Calculated properties

orthorhombic TaPd2 (Immm, No. 71), under uniaxial strain of -1.5% in the [001] direction; HSE06 (remark: without LO-TO splitting); maximum zone-center phonon frequency (no LO-TO splitting) 216 cm-1
cubic ZrCuIn (F-43m, No. 216), with the lattice vectors of ZrAuIn; MACE-MPA-0 (machine-learned potential); lowest Γ-point phonon frequency excluding acoustic modes (imaginary reported as negative) 113.6 cm-1
tetragonal CsRbAg2S2 (P4mm, No. 99); vdW-DF2; K0 23 GPa
monoclinic NbSe2Br2 (C2/m, No. 12), with the lattice vectors of NbSe2I2; r2SCAN+D3(BJ)-ATM+SOC; calculated min. direct gap 1.265 eV
In4NAs2Sb (I-4); PBEsol; enthalpy of formation 0.0 eV per atom
trigonal BaSr2NiSi2O8 (P-3m1, No. 164); MACE-MPA-0 (machine-learned potential); elastic modulus C44 47.81 GPa; polycrystalline Poisson's ratio ν (Hill average) 0.278; polycrystalline P-wave velocity 6.018 km s⁻¹; shear sound speed (polycrystalline) 3.336 km s⁻¹; Debye characteristic temperature from elastic data 464.7 K
tetragonal HfRhPdZn (I-4m2, No. 119); HSE06; calculated E_gap 0.0 eV
orthorhombic CS2 (Cmce, No. 64), under 3 GPa; HSE06+D3 (remark: without LO-TO splitting); maximum zone-center phonon frequency (no LO-TO splitting) 1600 cm-1; vs expt.: CS2 (Cmce) at ambient pressure: highest zone-centre phonon = 1530 cm⁻¹ (ATR infrared)
tetragonal HfTe4 (P4/mcc, No. 124); LAK; density of states within about 0.2 eV of the Fermi energy 0.140 states/eV per atom
tetragonal ZrW3Ge2 (I4mm, No. 107); PBEsol; lowest Γ-point phonon frequency excluding acoustic modes (imaginary reported as negative) 95.38 cm-1
wurtzite-stannite MgCu2SiS4, (001)-plane biaxial strain: +1.5%; r2SCAN0; calculated E_gap 4.0 eV; vs expt.: unstrained MgCu2SiS4 (Pmn21): band gap = 3.2 eV (powder, UV/Vis/NIR diffuse reflectance)
tetragonal FeCu5Pt2 (I4/mmm, No. 139); PBEsol (remark: not the ground state); enthalpy of formation -0.1 eV per atom
tetragonal NaLiSO4 (I-4, No. 82); LDA; elastic modulus C33 50.50 GPa; elastic modulus C44 7.25 GPa; polycrystalline Poisson's ratio ν (Hill average) 0.413; polycrystalline P-wave velocity 5.050 km s⁻¹; shear sound speed (polycrystalline) 1.944 km s⁻¹; Debye characteristic temperature from elastic data 281.2 K
SnSiGe2 (Pm), +2% uniaxial strain along [010]; PBEsol; cell volume per atom 25 Å³/atom
Na3P (P6/mmm); r2SCAN; enthalpy of formation -0.4 eV per atom; vs expt.: Na3P (Na3As type, P63/mmc): formation enthalpy = -32 kcal/mol, or -0.347 eV/atom
zinc-blende BeS (F-43m, No. 216), (110)-plane biaxial strain: +1.5%; PBEsol; calculated min. direct gap 5.297 eV